First-principles data

WC run on Al2 As1 In4 N4 P1 (Cm) finished: theoretical band gap = 0.0 eV
GGA-PBEsol run on Re1 Te2 (Pa-3) finished: lattice constant a = 6.477 Å, density = 10.79 g/cm³, mean distance to the nearest neighbour = 2.669 Å, shortest distance between two atoms = 2.669 Å; vs observed: Re1 Te2 (orthorhombic, Pbca): density = 9.712 g/cm³ (X-ray density)
GGA-PBE run on sulvanite-type Cu3TaS4 (P-43m) finished: lattice constant a = 5.555 Å; vs observed: a = 5.504 Å (powder)
RPBE run on Li3InGa, (11-20) film, about 9 Å thick finished: work function = 3.7 eV
PBE+D4 run on Cu1 O1, (101) slab, about 8 Å thick finished: density of states within about 0.2 eV of the Fermi level = 0.695 states/eV per atom
GGA-PBE run on Al10 C3 Ga2 (C2) finished: volume = 20 Å³/atom
PBE+D3(BJ) run on zinc-blende ZnS finished: volume = 19 Å³/atom; vs observed: volume = 20.51 Å³/atom (diffraction)
GGA-PBE run on chalcopyrite AgAlSe2 (I-42d), (110) surface, 8.5 Å film finished: theoretical band gap = 1.7 eV; vs observed: bulk AgAlSe2 (chalcopyrite, I-42d): band gap = 2.55 eV
GGA-PBE run on Co1 Fe1 Pd2 (110) surface (Pmmm), 8.7 Å film finished: work function = 4.8 eV
GGA-PBE run on C1 N2 Nb3 (11-20) surface (P-6m2), 7.5 Å film finished: surface energy = 2.7 J/m2
GGA-PBEsol run on Hf1 O8 Ta2 W1 (P-1) finished: density of states within about 0.4 eV of the Fermi level = 0.488 states/eV per atom
PBE+D3(BJ) run on CdI2-type MgBr2, 2D form, 2 layers finished: electron affinity = 2.6 eV
GGA-PBEsol run on Cu1 La1 O1 Se1 (P4/nmm) finished: formation energy = -2.1 eV/atom
SCAN run on Hf2 S2 Se1 Te1, 2D form (remark: doubtful: it includes the strain energy of another functional's geometry) finished: energy of mixing from HfSSe and HfSTe as such sheets = 3.492 meV/atom
GGA-PBEsol run on Al1 O6 Sc1 Y2 (R3) finished: longitudinal speed of sound in a polycrystal = 7.439 km/s, transverse speed of sound in a polycrystal = 3.860 km/s, elastic Debye temperature = 562.2 K
GGA-PBEsol run on As1 Cd1 P1 Sn1 (11-20) surface (R3m), 8.5 Å film finished: surface energy = 0.4 J/m2
PBE+D3(BJ) run on S1 Se7 Ti4 (Pm), point defect As_Se (site 7 of 7), 1 in 28 finished: substitution energy = 1.2 eV
PBE+U run on O12 Sr4 Ti1 Zr3 (Im-3m) (remark: doubtful: it includes the strain energy of another functional's geometry) finished: energy of mixing from SrTiO3 and SrZrO3 in the Pm-3m structure = 9.073 meV/atom
PET-OMat-S (machine-learned potential) run on ScZnAlO4 (R3m), In substituting for Zn, under -3% of biaxial strain in the (0001) plane (on the ordered crystal's own axes), 1 in 4 finished: substitution energy = 1.7 eV
GGA-PBEsol run on cubic Laves phase ScIr2, point defect Ir_Sc (q = 0), 24-atom cell finished: mean outward shift of the defect site's first shell of neighbours = -0.060 Å, largest shift of a host atom = 0.170 Å
DFT-LDA run on Bi1 Sb1 Te3 (R3m), 2D form, 2 layers finished: cleavage energy = 0.3 J/m2
rev-vdW-DF2 run on orthorhombic GeSe, 2D form, 5 layers finished: electron affinity = 3.9 eV; vs observed: GeSe (Pnma): electron affinity = 4.27 eV (ionisation energy less the band gap)
DFT-LDA run on GaAlO3 (R3c), (11-20) surface, 7.3 Å film finished: electron affinity = 5.0 eV
PBEsol+D3(BJ) run on Ag1 Cu1 S2 (010) surface (P21/c), 4.7 Å film (remark: doubtful: it includes the strain energy of another functional's geometry) finished: surface energy = 0.8 J/m2
r2SCAN meta-GGA run on MoN (P63/mmc), neutral Mo vacancy (site 1 of 2), 32-atom cell finished: density of states within about 0.4 eV of the Fermi level = 0.357 states/eV per atom
LAK run on Li2 O6 Ti1 W1 (R3), point defect Ta_W, 1 in 4 (remark: doubtful) finished: net spin moment of the cell = 1 μB, largest spin moment on one atom = 0.161 μB
GGA-PBE run on rock-salt LuS (Fm-3m), neutral Lu vacancy, 32-atom cell finished: density of states within about 0.4 eV of the Fermi level = 0.374 states/eV per atom
DFT-LDA run on berndtite (SnS2) (P-3m1) finished: volume = 22 Å³/atom
r2SCAN meta-GGA run on As1 S2 Sb2 (C2/m) (remark: doubtful: the average over energy may be far from the value at the Fermi level itself, and can even change the other way) finished: density of states within about 0.4 eV of the Fermi level = 0.014 states/eV per atom
SevenNet-0 (machine-learned potential) run on As1 Ga4 Sb3 (Cm) finished: volume = 28 Å³/atom
GGA-PBE run on Mg4S2SeTe (P3m1), neutral Te vacancy, 32-atom cell finished: mean outward shift of the defect site's first shell of neighbours = -0.263 Å, largest shift of a host atom = 0.464 Å
r2SCAN meta-GGA run on PdNi5 (P2/m) finished: theoretical band gap = 0.0 eV